Simulation summary

1. Cd3Ti3O (Fd-3m, no. 227): r2SCAN+rVV10 shear elastic modulus 51 GPa, elastic modulus (E) 135 GPa
2. AlCdSbTe (R3m, no. 160): r2SCAN shear elastic modulus 22 GPa, elastic modulus (E) 58 GPa
3. Ca5Si2N6 (C2/c, no. 15): r2SCAN shear elastic modulus 52 GPa, elastic modulus (E) 135 GPa
4. Ga2BiSe4 (P4/nnc, no. 126): r2SCAN+rVV10 shear elastic modulus 21 GPa, elastic modulus (E) 49 GPa
5. CoCaGe2O6 (C2/c, no. 15): r2SCAN+U shear elastic modulus 51 GPa, elastic modulus (E) 133 GPa
6. Zn2TeS (Cm, no. 8): r2SCAN shear elastic modulus 30 GPa, elastic modulus (E) 77 GPa
7. NbZn16Si15O48 (P1, no. 1): r2SCAN shear elastic modulus 48 GPa, elastic modulus (E) 119 GPa
8. InNi2Sc (Fm-3m, no. 225): r2SCAN shear elastic modulus 59 GPa, elastic modulus (E) 155 GPa
9. OsSn2Pt3Te6 (P-3m1, no. 164): r2SCAN+rVV10 shear elastic modulus 31 GPa, elastic modulus (E) 79 GPa
10. Ga31MoSb8As24 (Cm, no. 8): r2SCAN+rVV10 shear elastic modulus 37 GPa, elastic modulus (E) 93 GPa
11. HfLi2I6 (R-3, no. 148): r2SCAN+D4 shear elastic modulus 8 GPa, elastic modulus (E) 20 GPa
12. TlY3Te2 (Immm): r2SCAN+rVV10 shear elastic modulus 34 GPa, elastic modulus (E) 85 GPa
13. perfluoropentacene (C22F14) (P2_1/c, no. 14): r2SCAN+rVV10 shear elastic modulus 8 GPa, elastic modulus (E) 22 GPa
14. Mo2MnB2 (P4/mbm): r2SCAN shear elastic modulus 191 GPa, elastic modulus (E) 467 GPa
15. AgY3S (Pnma, no. 62): r2SCAN shear elastic modulus 31 GPa, elastic modulus (E) 81 GPa
16. Mo16PdMg7O32 (I-42m, no. 121): r2SCAN+U shear elastic modulus 40 GPa, elastic modulus (E) 112 GPa
17. ThRu3Si2 (P6/mmm): r2SCAN+rVV10 shear elastic modulus 100 GPa, elastic modulus (E) 259 GPa
18. SnLa2Sb (R-3m, no. 166): r2SCAN shear elastic modulus 15 GPa, elastic modulus (E) 41 GPa
19. Sn11CrPb4Te16 (I4/mmm, no. 139): r2SCAN+rVV10 shear elastic modulus 22 GPa, elastic modulus (E) 56 GPa
20. SnMgAg2Te4 (I-4, no. 82): r2SCAN shear elastic modulus 13 GPa, elastic modulus (E) 35 GPa
21. Sn4RhBa (Cmcm, no. 63): r2SCAN+rVV10 shear elastic modulus 28 GPa, elastic modulus (E) 73 GPa
22. Al2MgO4 (Cmcm, no. 63): r2SCAN shear elastic modulus 134 GPa, elastic modulus (E) 334 GPa [experiment: Al2MgO4 (Fd-3m): shear modulus 107.8 GPa (293 K, resonant sphere technique); Al2MgO4 (spinel, Fd-3m): Young's modulus 275 GPa (ceramic, 298 K, grain size 50-200 um)]
23. Sc12Ni5Pb (Immm): r2SCAN shear elastic modulus 33 GPa, elastic modulus (E) 88 GPa
24. ZrHfAs (Pnnm, no. 58): r2SCAN shear elastic modulus 73 GPa, elastic modulus (E) 187 GPa